Simulation summary

Q: What does DFT-PBEsol give for trigonal TaNbC$_2$ (No. 164)?
A: The volume is 12 Å³ per atom.

Q: What does DFT-PBEsol give for cubic Be$_5$Co (No. 216)?
A: The volume is 8 Å³ per atom.

Q: What does DFT-PBEsol give for cubic RuPtAgTi (No. 216)?
A: The volume is 15 Å³ per atom.

Task: estimate the GFN1-xTB (tight binding) result for PtS (P42/mmc) (remark: doubtful: it relaxed to a cell whose proportions differ from the given one's by over 8%).
Answer: volume 19 Å³ per atom
In the lab, PtS (P42/mmc) shows a volume of 18.36 Å³/atom (diffraction).

Task: estimate the DFT-PBEsol result for WC-type molybdenum monophosphide.
Answer: volume 14 Å³ per atom
Experiment gives MoP (P-6m2) a volume of 14.35 Å³/atom (diffraction).

Task: estimate the DFT (r2SCAN) result for tetragonal GaAlP$_2$ (No. 115) ((001) in-plane biaxial strain of -2%).
Answer: volume 20 Å³ per atom

Task: estimate the PET-MAD-S 1.6 (machine-learned potential) result for B2 MgAg (No. 221) (under 15 GPa).
Answer: volume 15 Å³ per atom
Experiment gives MgAg (Pm-3m) at ambient pressure a volume of 18.00 Å³/atom (diffraction).

Task: estimate the DFT-PBE result for fluorite-type PtGa$_2$ ((110) in-plane biaxial strain of -2%).
Answer: volume 18 Å³ per atom
When unstrained PtGa2 (Fm-3m) is measured, the volume is 17.21 Å³/atom (diffraction).

Task: estimate the DFT-PBE result for BaCu2S2 (I4/mmm) (-3% biaxial strain in the (001) plane).
Answer: volume 19 Å³ per atom
As measured, unstrained BaCu2S2 (Pnma) has a volume of 19.51 Å³/atom (diffraction).

Task: estimate the DFT-PBEsol result for hexagonal CuAl (No. 187).
Answer: volume 13 Å³ per atom
In the lab, CuAl (C2/m) shows a volume of 14.03 Å³/atom (diffraction).

Q: What does DFT (r2SCAN) give for CsO3Cl (R3m)?
A: The volume is 19 Å³ per atom.
In the lab, it shows a volume of 19.67 Å³/atom (298 K, diffraction).

Task: estimate the DFT-PBEsol result for tetragonal GaAl$_2$N$_3$ (No. 139) (ε_[100] = +1%, uniaxial).
Answer: volume 9 Å³ per atom

Q: What does DFT (LDA) give for cubic Mg$_3$NF$_3$ (No. 221) ((111) in-plane biaxial strain of +1.2%)?
A: The volume is 10 Å³ per atom.
Experimentally, unstrained Mg3NF3 (Pm-3m) has a volume of 10.71 Å³/atom (diffraction).

Task: estimate the DFT-PBEsol result for rock-salt BaS (Fm-3m) (-1% biaxial strain in the (001) plane).
Answer: volume 31 Å³ per atom
Measurements on unstrained BaS (Fm-3m) find a volume of 32.58 Å³/atom (diffraction).

Q: What does DFT (LDA) give for orthorhombic Cd$_2$HgS$_3$ (No. 44)?
A: The volume is 25 Å³ per atom.

Task: estimate the PET-OMat-S (machine-learned potential) result for hexagonal Ti$_2$Mg (No. 194).
Answer: volume 18 Å³ per atom

Q: What does PET-OMAD-S (machine-learned potential) give for double hexagonal close-packed lanthanum metal (remark: doubtful: it relaxed to a cell whose proportions differ from the given one's by over 8%)?
A: The volume is 34 Å³ per atom.
In the lab, it shows a volume of 37.42 Å³/atom (diffraction).

Q: What does DFT-PBEsol give for chalcopyrite silver gallium ditelluride (remark: doubtful)?
A: The volume is 30 Å³ per atom.
Measurements on it find a volume of 29.51 Å³/atom (diffraction).

Task: estimate the DFT-PBEsol result for orthorhombic HfNbB$_4$ (No. 47).
Answer: volume 9 Å³ per atom

Q: What does GFN1-xTB (tight binding) give for anti-rutile dititanium nitride ((001) in-plane biaxial strain of +1.2%)?
A: The volume is 12 Å³ per atom.
As measured, unstrained Ti2N (P42/mnm) has a volume of 12.37 Å³/atom (diffraction).

Q: What does DFT-PBE give for tetragonal Hf$_2$Al (No. 140)?
A: The volume is 20 Å³ per atom.

Q: What does rev-vdW-DF2 give for trigonal ScAgSe$_2$ (No. 164) ((0001) in-plane biaxial strain of -0.75%)?
A: The volume is 22 Å³ per atom.

Task: estimate the MACE-MPA-0 (machine-learned potential) result for rock-salt scandium monophosphide (under 8 GPa).
Answer: volume 17 Å³ per atom
In experiments on ScP (Fm-3m) at ambient pressure, the volume is 18.74 Å³/atom (diffraction).

Task: estimate the DFT-PBE result for tetragonal ScAlN$_2$ (No. 115).
Answer: volume 13 Å³ per atom